DFT results

At the HSEsol level, a neutral Ti-on-Sr antisite (site 1 of 2) in BaSr2Ti2SnO9 in P3m1 (30-atom cell) (remark: doubtful: the moment doesn't fit the electron count, so bands are partly filled on this k-mesh) shows a computed maximum gap around the Fermi energy of 2.058 eV, a computed electronic gap between occupied and empty levels of 0.000 eV, a total magnetization of the cell of 1 μB and a maximum spin magnetic moment on a single atom of 0.780 μB.
At the PBE level, the neutral F interstitial in diamond (carbon) (54 atoms per supercell) shows a computed maximum gap around the Fermi energy of 3.096 eV and a computed electronic gap between occupied and empty levels of 0.000 eV. As measured, undoped C (diamond, Fd-3m) has a band gap of 5.48 eV (298 K).
According to r2SCAN+rVV10, a neutral missing Ti atom in Ba$_{2}$ZrTiO$_{6}$ in Fm-3m (40 atoms per supercell) (remark: doubtful: the moment doesn't fit the electron count, so bands are partly filled on this k-mesh) has a computed maximum gap around the Fermi energy of 1.845 eV and a computed electronic gap between occupied and empty levels of 0.000 eV. Measurements on undoped Ba2ZrTiO6 (alloy, Pm-3m) find a band gap of 3.3 eV (diffuse reflectance).
At the PBE level, Si replacing N (site 2 of 4) in ScAl$_{3}$N$_{4}$ in Pm (x_Si = 12.5%) shows a computed maximum gap around the Fermi energy of 0.485 eV and a computed electronic gap between occupied and empty levels of 0.000 eV.
At the PBE0 level, Ag replacing Zn in zinc blende ZnS in F-43m (x_Ag = 25%) shows a computed maximum gap around the Fermi energy of 2.997 eV and a computed electronic gap between occupied and empty levels of 0.000 eV. Measurements on undoped ZnS (β, F-43m) find a band gap of 3.66 eV.
According to r2SCAN+rVV10, a neutral missing Se atom (site 1 of 3) in In$_{2}$Ga$_{2}$Se$_{3}$Te in P3m1 (32 atoms per supercell) has a computed maximum gap around the Fermi energy of 0.342 eV and a computed electronic gap between occupied and empty levels of 0.342 eV.
According to HSE06@PBE, CdZnSn2O6 in R3 has a computed maximum gap around the Fermi energy of 2.910 eV and a computed electronic gap between occupied and empty levels of 2.910 eV.
At the TASK level, Br replacing S (site 1 of 4) in Hf$_{3}$ZrS$_{8}$ in C2/m (x_Br = 12.5%) shows a computed maximum gap around the Fermi energy of 1.093 eV and a computed electronic gap between occupied and empty levels of 0.000 eV.
According to PBE+D3(BJ), I substituting for Cl (site 4 of 4) in HfTiCl8 in P2 (1 in 24) has a computed maximum gap around the Fermi energy of 1.731 eV and a computed electronic gap between occupied and empty levels of 1.731 eV.
At the r2SCAN level, a neutral missing Si atom in SiGe in P3m1 (36 atoms per supercell) (remark: doubtful: the moment doesn't fit the electron count, so bands are partly filled on this k-mesh) shows a computed maximum gap around the Fermi energy of 0.213 eV and a computed electronic gap between occupied and empty levels of 0.000 eV. In the lab, Si0.5Ge0.5 (alloy, amorphous) shows an optical gap of 1.43 eV (film, hydrogenated a-Si,Ge:H, about 50 at.% Ge, magnetron sputtered, Tauc plot).
According to HSE06, a neutral missing O atom (site 1 of 2) in BaZrO$_{3}$ (barium zirconate) in P4/mmm (+1.5% biaxial strain in the (001) plane, 30-atom supercell) has a computed maximum gap around the Fermi energy of 3.143 eV and a computed electronic gap between occupied and empty levels of 0.691 eV. In the lab, undoped BaZrO3 (perovskite, Pm-3m) shows a band gap of 5.0 eV (powder, optical spectroscopy).
At the r2SCAN+D3(BJ) level, a neutral As vacancy in wurtzite GaAs in P63mc (36-atom cell) (remark: doubtful: the moment doesn't fit the electron count, so bands are partly filled on this k-mesh) shows a computed maximum gap around the Fermi energy of 0.332 eV and a computed electronic gap between occupied and empty levels of 0.000 eV. In the lab, GaAs (phase not stated) shows a band gap of 1.43 eV (low-temperature grown).
According to r2SCAN+rVV10, Pb substituting for In in InScO3 in R3c (1 in 8) (remark: doubtful) has a computed maximum gap around the Fermi energy of 1.574 eV.
At the HSE06@PBE level, GaAl3N4 in Pmn21 shows a computed maximum gap around the Fermi energy of 4.765 eV and a computed electronic gap between occupied and empty levels of 4.765 eV. In the lab, Al0.75Ga0.25N (alloy, wurtzite, P63mc) shows a band gap of 5.25 eV (film, 300 K, deep-UV photoluminescence).
According to PBE, ZrNiSn (zirconium nickel tin) in I-4m2 ((001) biaxial strain, ε$_{∥}$ = -1%) has a computed maximum gap around the Fermi energy of 0.513 eV and a computed electronic gap between occupied and empty levels of 0.513 eV. Experiment gives unstrained ZrNiSn (F-43m) a band gap of 0.46 eV (activation of high-temperature resistivity).
According to r2SCAN0, WO3 in Cmmm (under +0.75% of biaxial strain in the (110) plane) has a computed maximum gap around the Fermi energy of 2.384 eV and a computed electronic gap between occupied and empty levels of 2.384 eV. As measured, unstrained WO3 (phase not stated) has a band gap of 2.7 eV (indirect, approximate).